Computed values

compound	symmetry	system	theory	remark	result	observed
tetragonal AsGa$_{3}$P$_{2}$	I-4m2	-1% (001) biaxial strain	PBEsol+D3+SOC	-	theoretical min. direct gap 1.286 eV	-
TaVSi2As2	P4mm	-	MS2	doubtful: it includes the strain energy of another functional's geometry	heat of formation -0.5 eV per atom	-
rhombohedral barium hexafluoroiridate(IV)	R-3m	-	r2SCAN	without LO-TO splitting	highest-frequency Γ mode without LO–TO splitting 623 cm^-1	-
beta-platinic oxide	Pnnm	under uniaxial strain of -3% in the [001] direction	PBEsol	-	theoretical band gap E$_{g}$ 0.7 eV	PtO2 (P-3m1): band gap 1.3 eV (film, optical)
hexagonal AsBaSi	P-6m2	-	SCAN	-	heat of formation -0.6 eV per atom	-
cubic TiV$_{4}$W	F-43m	-	HSE06	-	cell volume per atom 14 Å3/atom	-
tetragonal CuInNi$_{2}$	P4/mmm	-	HSE06	-	cell volume per atom 13 Å3/atom	-
orthorhombic AgAl$_{4}$CuIr$_{2}$	C222	-	LDA	-	heat of formation -0.6 eV per atom	-
cubic ordered Mg$_{0.5}$Zn$_{0.5}$InF$_{3}$	Fm-3m	-	LDA	-	theoretical min. direct gap 2.539 eV	-
YTaO4	Cmc21	-	SOGGA	doubtful: it includes the strain energy of another functional's geometry	heat of formation -3.2 eV per atom	YTaO4 (M' monoclinic, P2/c): formation enthalpy -2067 kJ/mol (powder, 298 K, oxide melt solution calorimetry with literature oxide enthalpies)
rhombohedral ordered Hg$_{0.25}$Zn$_{0.75}$Se$_{0.25}$Te$_{0.75}$	R3m	at p = 2 GPa	r2SCANh	-	theoretical band gap E$_{g}$ 0.8 eV	-
tetragonal Ga$_{2}$Sc$_{3}$Zn	P4/mmm	-	GAM	-	cell volume per atom 19 Å3/atom	-